Simulation summary

* Ti2Al3InN6 (P1): PBEsol cell volume per atom 11.7 Å³ per atom
* FePt5Zn4 (P4/mmm): PBEsol VRH shear modulus G 77.82 GPa, Hill Young's modulus EH 207.6 GPa, elastic stiffness constant C11 345.2 GPa, elastic stiffness constant C12 111.8 GPa, elastic stiffness constant C13 176.7 GPa, elastic stiffness constant C33 253.4 GPa
* BaLuAgS3 (Cmcm), -1% biaxial strain in the (001) plane: MACE-MPA-0+D3(BJ) (machine-learned potential) cell volume per atom 22.5 Å³ per atom
* CoVO4 (Cmmm): LDA N(E) within ~0.2 eV of EF 0.525 states/eV per atom
* HfIr (Pm-3m), using the TiIr cell parameters: PBEsol N(E) within ~0.2 eV of EF 0.771 states/eV per atom, average Fermi velocity 6.870 10⁵ m/s
* Ti5Ir3 (Im-3m): HSE12s polycrystalline Poisson's ratio ν (Hill average) 0.351, polycrystalline P-wave velocity 5.313 km/s, polycrystalline transverse sound velocity 2.547 km/s, Debye temperature derived from elastic moduli 347.6 K
* Hf2TiTaO8 (C2/m): PBEsol calculated band gap Eg 0.00 eV
* bromoform (CHBr3) (P63), under 1.5 GPa pressure: DD-RSH-CAM calculated band gap Eg 6.47 eV
* Cu8Ge (I4/mmm), (001) plane strained biaxially by -1%: PBEsol N(E) within ~0.2 eV of EF 0.280 states/eV per atom, E_strained − E_unstrained 1.273 meV/atom, average in-plane stress (σxx + σyy)/2 (tensile > 0) -1.714 GPa
* SnPt3S8 (C2/m), (100) plane strained biaxially by +1.2%: LDA conduction-band effective mass 0.38 m0
* YIn5AlN7 (R3m), (0001) plane strained biaxially by +1%: PET-OMAD-S (machine-learned potential) E_strained − E_unstrained 2.838 meV/atom, average in-plane stress (σxx + σyy)/2 (tensile > 0) 3.666 GPa
* NbAsO5 (niobyl arsenate) (P4/nmm): rSCAN (remark: doubtful: it includes the strain energy of another functional's geometry) heat of formation -2.16 eV per atom
* ordered HgS0.4Te0.6 (I-4m2), +1.12% shear deformation between [001] and [110]: r2SCAN E_strained − E_unstrained 0.145 meV/atom, shear stress σs 0.127 GPa
* C3H7NO2 (P-1), at 2 GPa: LDA conduction-band effective mass 2.79 m0
* ZnMn2CrO6 (R3): HSE06 maximum atom-resolved spin moment 3.559 μB
* MgMoO4 (magnesium molybdate) (C2/c): HSE06 calculated band gap Eg 4.15 eV; vs measured: MgMoO4 (C2/m): band gap 4.97 eV (single crystal, optical absorption edge)